Simulation summary

HSE06 predicts that FeSn2GeS4 [P1] has a theoretical band-gap energy of 2.15 eV.

r2SCAN+rVV10 predicts that V2O5 [Pnma] has a volume of 12.4 Å3/atom. As measured, V2O5 (Pmmn) has a volume of 12.65 Å³/atom (diffraction).

HSE06 predicts that CsGa2SbTe2 [P-4m2] has a theoretical band-gap energy of 0.97 eV.

r2SCAN predicts that CaBeAlSiAs [P3m1] has a magnetic moment per atom of 0.00 Bohr magnetons per atom.

r2SCAN+rVV10 predicts that IrTe3 [Im-3] has a volume of 27.8 Å3/atom.

Eliashberg theory (on r2SCAN's linear response, with PBEsol's spin-orbit correction) predicts that ThSi2 [I41/amd] (spin-orbit: if heavy) has an isotropic Migdal–Eliashberg critical temperature of 4.4 K, a r2SCAN superconducting critical temperature from the anisotropic Eliashberg equations with any spin–orbit coupling (SOC) correction applied of 4.5 K, an electron-phonon mass enhancement parameter λ of 0.68, a r2SCAN logarithmically averaged phonon energy ħω_log, with the spin-orbit coupling correction if any of 17.6 meV, an electronic heat capacity coefficient calculated with r2SCAN, after any correction for spin-orbit interaction of 7.44 mJ/(mol K²) and a r2SCAN London penetration depth λL in the clean limit, including any SOC correction of 44 nm. Experimentally, it has a superconducting temperature of 3.16 K (α).

r2SCAN+rVV10 predicts that MgBe4Se5 [Cmc21] has a shear modulus of 42 GPa and an elastic modulus (E) of 105 GPa.

r2SCAN's bands fitted to HSE06's (with spin-orbit coupling) predicts that beta-PtO2 (temperature: 600, bands: hse06, carriers: electrons, doping: 21) has a SOC-included HSE06 gap of the input bands of 2.04 eV.

r2SCANh predicts that In3Sn3RuSi2AsO8 [R3m] has a formation enthalpy of -1.56 eV atom⁻¹.

r2SCAN predicts that the (110) surface of SrW4C4 [I4/m] has a vacuum work function of 1.64 eV.

r2SCAN predicts that Th4C3N [R-3m] has a mass per unit volume of 10.69 g/cc, an energy relative to the most stable decomposition products of 3 meV atom⁻¹, a cohesive energy (E_coh) of 7.18 eV atom⁻¹ and an electronic DOS g(EF) of 0.30 per eV per atom.

r2SCAN predicts that ScZr3MoTc7 [P3m1] has a magnetic moment per atom of 0.00 Bohr magnetons per atom.